First-principles data

With HSE06, we obtain for tetragonal TbZnSbO (P4/nmm) (remark: 4f levels left out) a calculated band gap of 0.82 eV.
With r2SCAN, we obtain for trigonal Pd2Ga3 (P-3m1) a V/N of 16.2 Å3/atom.
With r2SCAN, we obtain for Li2La3O6 (Fmmm) (no spin) a density ρ of 6.16 g cm⁻³, a cohesive energy of 5.89 eV atom⁻¹ and a N(EF) of 0.36 per eV per atom.
Calculations on tetragonal LaOI (lanthanum oxyiodide) (P4/nmm) with r2SCAN+rVV10 yield a frequency of the lowest-lying optic mode at the zone centre of 64 cm^-1 and a highest phonon frequency at Γ with the non-analytical term correction of 523 cm^-1.
Calculations on LiBiCl4 (P21/c) with r2SCAN+rVV10 yield a frequency of the lowest-lying optic mode at the zone centre of -53 cm^-1 and a highest phonon frequency at Γ with the non-analytical term correction of 352 cm^-1.
With r2SCAN, we obtain for rhombohedral Sr2BiNbO6 (R3) a V/N of 15.5 Å3/atom.
Calculations on rhombohedral Au2HgTl2Bi (R3m) with linear response in PBEsol yield an electron-phonon mass enhancement parameter λ of 0.70.
With r2SCAN+rVV10, we obtain for Be2P2O7 (C2/m) (remark: without LO-TO splitting) a top zone-centre optical mode of 1226 cm^-1.
With r2SCAN, we obtain for L12 hafnium trialuminide (Pm-3m) a formation energy per atom of -0.41 eV atom⁻¹. In experiments on HfAl3 (I4/mmm), the formation enthalpy is -148 kJ/mol (powder, 300 K, high-temperature direct drop calorimetry).
Calculations on Li3SrGeN2 (P21/m) with r2SCAN+rVV10 yield a density ρ of 3.83 g cm⁻³, a cohesive energy of 3.54 eV atom⁻¹ and a N(EF) of 0.07 per eV per atom.
Calculations on cubic Cs2PbHgBr6 (Fm-3m) with r2SCAN+rVV10 yield a largest principal effective mass of holes of 0.45 mₑ, an energy separation between the highest and second-highest valence bands at the VBM k-point of 1.07 eV, a minimum CB to CB+1 separation ΔE_min around the CBM of 3.59 eV and a smallest separation ΔE_min to the next band for near-edge hole states of 0.97 eV.
Calculations on rock-salt lead telluride with r2SCAN, of the electrons alone yield a refractive index of 4.843 and a birefringence magnitude of 0.000. In experiments on it, the refractive index is 5.5 (infrared).